Calculations on CoGePt3Si3 (#6) with PET-OMat-S (machine-learned potential) yield a volume of 14.8 Å3/atom.
With PBEsol, we obtain for rock-salt lanthanum monosulfide (#225) a volume of 24.5 Å3/atom. In the lab, it shows a volume of 24.24 Å³/atom (diffraction).